1. CdPb6Te7 (I4/mmm, no. 139): GFN1-xTB (tight binding) volume per atom 30.1 Å^3/atom
2. Al3InTe4 (P6_3mc, no. 186): HSE06+D3(BJ) volume per atom 30.4 Å^3/atom
3. Ti2AgAs3 (P-4m2, no. 115): PET-OMat-S (machine-learned potential) volume per atom 17.6 Å^3/atom
4. CdLiCsTe2 (I-4m2, no. 119): GGA-PBEsol volume per atom 32.7 Å^3/atom
5. Zn2CdBe3Te6 (P3m1, no. 156): PET-OMat-S (machine-learned potential) volume per atom 27.1 Å^3/atom
6. Ni5Ta (Cmmm, no. 65): EAM (force field) volume per atom 11.6 Å^3/atom
7. RuWVTa (P4mm, no. 99): HSE volume per atom 15.0 Å^3/atom
8. MoHf4 (R-3m, no. 166): r²SCAN volume per atom 20.6 Å^3/atom
9. MoP (P-6m2), -2% biaxial strain in the (11-20) plane: r2SCAN+rVV10 volume per atom 14.0 Å^3/atom [measured: unstrained MoP (P-6m2): volume 14.35 Å³/atom (diffraction)]
10. cubic TiS2 (Fd-3m, no. 227), (110) biaxial strain, ε = -1.5%: GFN1-xTB (tight binding) volume per atom 18.4 Å^3/atom [measured: unstrained TiS2 (C2/m): volume 39.12 Å³/atom (diffraction)]
11. Nb4TaN5 (P-6m2, no. 187): GGA-PBEsol volume per atom 10.7 Å^3/atom
12. AlB2P3 (P3m1, no. 156), under 5 GPa pressure: GGA-PBEsol volume per atom 13.6 Å^3/atom
13. V2CuLiMg2O8 (Amm2, no. 38): GGA-PBEsol volume per atom 10.8 Å^3/atom
14. In4GaP2As3 (Imm2, no. 44), (001) biaxial strain, ε = +1%: SevenNet-l3i5+D3(BJ) (machine-learned potential) volume per atom 26.4 Å^3/atom
15. GaS (R-3m): rev-vdW-DF2 volume per atom 21.9 Å^3/atom [measured: GaS (P63/mmc): volume 21.57 Å³/atom (diffraction)]
16. ZrCuPdAl (F-43m): LDA volume per atom 15.2 Å^3/atom